First-principles data

r2SCAN+rVV10 predicts that the Co$_\text{Ge}$ defect in chalcopyrite CdGeP$_2$ (#122) (1 in 8) has a substitution energy of 1.2 eV. BLYP gives the (010) surface of InPdPt (#12) (6.2 Å film) a work function of 4.2 eV. PET-OMAD-S (machine-learned potential) gives Cd$_2$Zn$_3$MgS$_2$Se$_4$ (#8) a bulk modulus of 58 GPa. DFT-HSE06 gives the (010) surface of GeSe (#44) (15.8 Å film) a calculated band gap of 1.1 eV. Measurements on bulk GeSe (Pnma) find a band gap of 1.2 eV (optical). AM05 gives β-B$_2$O$_3$ (#36) a calculated widest gap near the Fermi level of 8.590 eV and a calculated gap between filled and empty levels of 8.590 eV. In experiments on B2O3 (phase not stated), the band gap is 9.0 eV. MACE-MPA-0 (machine-learned potential) gives the (110) surface of Pd$_3$V$_2$ (#139) (5.7 Å film) a surface energy of 1.9 J/m2. GAM gives the Ba$_\text{La}$ defect in GaZn$_3$La$_2$Ge$_4$ (#21) (1 in 6) (remark: doubtful: it includes the strain energy of another functional's geometry) a substitution energy of 0.6 eV. SG4 predicts that the (100) surface of tetragonal zircon VBiO$_4$ (#141) (3.7 Å film) has an ionization potential of 7.3 eV. DFT-PBEsol gives BiAlNi$_2$Ti$_2$ (#122) a volume of 17 Å³/atom. DFT-HSE06 predicts that the (100) surface of CsPb2F5 (I4/mmm) (7.1 Å film) (remark: doubtful: the cell's symmetry or starting geometry may have kept it from a lower structure) has a calculated smallest direct gap of 3.410 eV. DFT-PBEsol gives the (010) surface of double perovskite ReLa$_2$LiO$_6$ (8.5 Å film) (remark: doubtful: differences from other cells or methods may come from unequal k-meshes, smearings or other settings) a largest spin moment on one atom of 0.958 μB. DFT-PBEsol predicts that the Ir$_\text{Cu}$[0] defect in Al$_4$Cu$_2$NiIr (#35) (32-atom cell) has a density of states within about 0.4 eV of the Fermi level of 0.221 states/eV per atom. DFT (LDA) predicts that the (010) surface of TiBaO$_3$ (#15) (10.8 Å film) has an ionization potential of 5.3 eV. PBEsol+D3(BJ) gives Ga5AlP6 (P-4m2) a calculated widest gap near the Fermi level of 1.489 eV and a calculated gap between filled and empty levels of 1.489 eV. SevenNet-0+D3(BJ) (machine-learned potential) predicts that the V$_\text{Br}$[0] defect (site 4 of 7) in Bi$_2$CsBr$_7$ (#2) (40-atom cell, from the pure elements) has a formation energy of 1.8 eV. DFT-HSE06 predicts that orthorhombic GeS has a calculated widest gap near the Fermi level of 1.679 eV and a calculated gap between filled and empty levels of 1.679 eV. As measured, it has a band gap of 1.56 eV (orthorhombic layered alpha-GeS, 300 K, optical absorption). DFT-HSE06 gives the (010) surface of BiAuO$_2$ (#11) (10.9 Å film) a calculated smallest direct gap of 2.746 eV. r2SCAN+D3(BJ) predicts that the Hg$_\text{i}$[0] defect in ZnHgSe$_2$ (#156) (48-atom cell, from the pure elements) (remark: doubtful: it includes the strain energy of another functional's geometry) has a formation energy of 1.1 eV. DFT-PBEsol gives a neutral Mg interstitial in MgPtSn (F-43m) (24-atom cell, from the pure elements) a formation energy of -0.3 eV. DFT-PBEsol gives MgMn2SnO6 (R3) (remark: doubtful) a calculated widest gap near the Fermi level of 0.792 eV. DFT-PBEsol gives Pt$_3$Zn$_2$Si (#166) a shear modulus (Hill average) of 55.89 GPa, a Young's modulus (Hill average) of 152.4 GPa, an elastic constant C11 of 291.9 GPa, an elastic constant C12 of 133.0 GPa, an elastic constant C13 of 125.4 GPa and an elastic constant C33 of 324.3 GPa. BEEF-vdW gives the Li$_\text{Ni}$ defect in tetragonal spinel Cr$_2$NiO$_4$ (1 in 4) (remark: doubtful: it includes the strain energy of another functional's geometry) a substitution energy of -3.7 eV. PET-OMat-S (machine-learned potential) gives the (010) surface of Cd2HgSe2Te (Cm) (8.8 Å film) a surface energy of 0.2 J/m2. DFT-PBEsol gives Al substituting for Ni (11-fold site) in Ni2Sn (P63/mmc) (1 in 24) a substitution energy of 1.0 eV. DFT (LDA) predicts that Zn substituting for Pt in Ti3Pt (Pm-3n) (1 in 8) (remark: doubtful: it includes the strain energy of another functional's geometry) has a substitution energy of 2.1 eV. SevenNet-0 (machine-learned potential) gives Cu$_4$Sc$_2$Y$_2$O$_4$Te$_3$Se (#107) a highest zone-centre vibration of the computed cell of 530.2 cm⁻¹. DFT-HSE06 predicts that Hg$_2$Ag$_4$Ge$_2$PS$_7$ (#8) (far pair) has a calculated widest gap near the Fermi level of 0.620 eV and a calculated gap between filled and empty levels of 0.000 eV. DFT-HSE06 gives the Cu$_\text{Co}$ defect (site 4 of 4) in Co$_8$MoNb$_3$ (#156) (12.5% Cu) a density of states within about 0.4 eV of the Fermi level of 0.467 states/eV per atom, a spin polarisation near the Fermi level of 0.33 %, a net spin moment of the cell of 16.83 μB and a largest spin moment on one atom of 2.235 μB. DFT (LDA) gives the H$_\text{i}$[0] defect in Ta$_2$ScYO$_8$ (#3) (24-atom cell) a net spin moment of the cell of 0.986 μB and a largest spin moment on one atom of 0.290 μB. SevenNet-0 (machine-learned potential) gives the (100) surface of AgAuMn (#107) (5.0 Å film) a surface energy of 1.2 J/m2. DFT-r2SCAN predicts that the (111) surface of La6In2N (Fm-3m) (11.6 Å film) has a density of states within about 0.2 eV of the Fermi level of 1.099 states/eV per atom. DFT-HSE06 predicts that the Se$_\text{Sb}$ defect in a sheet of GeSbTe$_3$ (1 in 8) (remark: doubtful: it includes the strain energy of another functional's geometry) has a substitution energy of 1.1 eV.